Simulation summary

[PBEsol] NaSr3TaO6 (R-3c), neutral Sr vacancy, 44-atom cell, from the pure elements: defect formation energy = 8.63 eV
[r2SCAN-L] hexagonal ordered Sn0.5Si0.5O2 (P63): conduction-band effective mass = 0.60 m_e
[MS0] huanzalaite (MgO4W), substitutional As on the O site (AsO) (next to 1 W), 1 out of 16: calculated electronic gap between occupied and empty levels = 0.676 eV
[HSE06] tetragonal AuPt2 (110) (I4/mmm), thickness t = 5.9 Å: E_vac − E_F = 5.49 eV
[MACE-MPA-0 (machine-learned potential)] trigonal Ba3CaO9Sn2 (P-3m1), neutral Ba monovacancy (VBa) (site 2 of 2), supercell size: 30 atoms, reference: pure elements: defect formation energy = 8.35 eV
[HSE12s] Mg6S5Se (C2/m), (010) surface, 11.1 Å film: calculated energy band gap = 2.70 eV
[r²SCAN] orthorhombic AsBeGeP (I212121), substitutional Bi on the P site (BiP), 1 out of 16: lattice parameter a = 5.310 Å, lattice constant b = 5.325 Å, c lattice constant = 10.68 Å, ⟨d_NN⟩ (dopant site, 4-fold coordination) = 2.540 Å, relative change in volume per atom = 1.532 %
[PBEsol] orthorhombic Pd4Pt5 (010) (Immm), thickness t = 16.5 Å: calculated energy band gap = 0.00 eV
[DD-r2SCANH] tetragonal BrCl2MnRb (I4/mcm), neutral Br on the Mn site (BrMn), simulation box of 40 atoms: calculated largest energy gap near the Fermi level = 1.154 eV, total magnetic moment per cell = 2 μ_B, highest spin magnetic moment among all atomic sites = 4.598 μ_B
[HSE06] Fe3Sn, thin film exposing the (10-10) face, roughly 9 Å in thickness, outermost Sn sites occupied by Ga: DOS near E_F (about ±0.2 eV) = 0.247 states/eV per atom, spin polarization near the Fermi level = -6.86 %, highest spin magnetic moment among all atomic sites = 3.084 μ_B
[HSE06] θ-NTa (P-6m2): average volume per atom = 10.7 A^3/atom; vs measured: volume 10.78 Å³/atom (diffraction)
[BLYP] orthorhombic Hg3SSeTe (Imm2), neutral Hg monovacancy (VHg) (next to 2 S and 2 Se), supercell size: 30 atoms, reference: pure elements (remark: doubtful: it includes the strain energy of another functional's geometry): defect formation energy = 1.50 eV
[HSE06] tetragonal ordered Ge0.75Si0.25 (I-42d): formation energy = 0.01 eV atom⁻¹
[HSEsol] hexagonal GeNi2 (P63/mmc): DOS near E_F (about ±0.4 eV) = 0.386 states/eV per atom
[TASK] AlSb, substitutional Na on the Al site (NaAl), 1 out of 16 (remark: doubtful: the moment doesn't fit the electron count, so bands are partly filled on this k-mesh): total magnetic moment per cell = 0.883 μ_B, highest spin magnetic moment among all atomic sites = 0.071 μ_B
[SCAN+rVV10] tetragonal Nb2O6SrTi2 (P4/mmm), neutral Ti on the Nb site (TiNb), supercell size: 44 atoms, reference: pure elements (remark: doubtful: it includes the strain energy of another functional's geometry): defect formation energy = -0.90 eV
[HSE06] orthorhombic Sn7Y3 (100) (Cmmm), thickness t = 6.5 Å (remark: doubtful: the cells may differ in a second way, such as a distortion that only some of them made, so their differences needn't come from the stated change): DOS near E_F (about ±0.2 eV) = 0.513 states/eV per atom
[SOGGA] monoclinic Pt3Ti2Zn (100) (C2/m), thickness t = 12.3 Å (remark: doubtful: it includes the strain energy of another functional's geometry): surface energy γ = 2.21 J/m2
[rev-vdW-DF2] monoclinic Bi8SSe5Te6 (Pm): average volume per atom = 31.5 A^3/atom
[PBEsol] monoclinic Cu2Ga4P2S3Se (C2): average volume per atom = 19.4 A^3/atom
[PBEsol] hexagonal Al2Cu3Ti (10-10) (P63/mmc), thickness t = 10.6 Å: E_vac − E_F = 4.45 eV
[HISS] monoclinic CaSe3Sn2 (C2/m): calculated lowest direct band-gap energy E_dir = 1.156 eV, directional harmonic mean hole mass ⟨1/m_h*⟩⁻¹ = 0.150 m_e
[PBEsol+D3(BJ)] triclinic ClHgTe (P-1): calculated lowest direct band-gap energy E_dir = 0.833 eV
[r2SCAN+SOC] trigonal ordered PtSe1.2Te0.8 (P-3m1), substitutional In on the Pt site (InPt) (next to 3 Se and 3 Te), 1 out of 20: DOS near E_F (about ±0.4 eV) = 0.297 states/eV per atom